PBEsol predicts that BaSrBiBr in R-3m (remark: without LO-TO splitting) has a highest Γ-point phonon frequency of 124 cm⁻¹.

SevenNet-l3i5 (machine-learned potential) predicts that Al3GaAs4 in #164 (remark: without LO-TO splitting) has a highest Γ-point phonon frequency of 266 cm⁻¹.

r2SCAN predicts that HfPt8 in I4/mmm (remark: without LO-TO splitting) has a highest Γ-point phonon frequency of 169 cm⁻¹.

PET-MAD-S 1.6 (machine-learned potential) gives B4N2PAs in #156 (+2.25% [11-20]/[0001] shear strain) (remark: without LO-TO splitting) a highest Γ-point phonon frequency of 1007 cm⁻¹.

GAM gives WSe3 in #204 ((001) biaxial strain, ε = -3%) (remark: without LO-TO splitting) a highest Γ-point phonon frequency of 265 cm⁻¹.

rev-vdW-DF2 gives PdTe2 in #164 (-1% uniaxial strain parallel to [11-20]) (remark: without LO-TO splitting) a highest Γ-point phonon frequency of 180 cm⁻¹.

PET-OMat-S+D3(BJ) (machine-learned potential) predicts that GaAuMg2Se4 in #121 (at 2 gigapascals) (remark: without LO-TO splitting) has a highest Γ-point phonon frequency of 311 cm⁻¹.

PET-OMat-S+D3(BJ) (machine-learned potential) predicts that CGe2Si5 in #121 (+2.25% [110]/[001] shear strain) (remark: without LO-TO splitting) has a highest Γ-point phonon frequency of 676 cm⁻¹.

r2SCAN predicts that AuCs4Br3 in #65 (remark: without LO-TO splitting) has a highest Γ-point phonon frequency of 82 cm⁻¹.

LDA predicts that KNbO3 in P4mm (remark: without LO-TO splitting) has a highest Γ-point phonon frequency of 567 cm⁻¹. Experimentally, KNbO3 (orthorhombic perovskite, Amm2) has a highest zone-centre phonon of 602 cm⁻¹ (ceramic, 300 K, Raman scattering).

HSEsol gives Mg4SSeTe2 in #8 (remark: without LO-TO splitting) a highest Γ-point phonon frequency of 342 cm⁻¹.

r2SCAN predicts that Co2BaSbAs in #107 (remark: doubtful: the cells may be in different spin or electronic states, so their differences needn't come from the stated change; without LO-TO splitting) has a highest Γ-point phonon frequency of 285 cm⁻¹.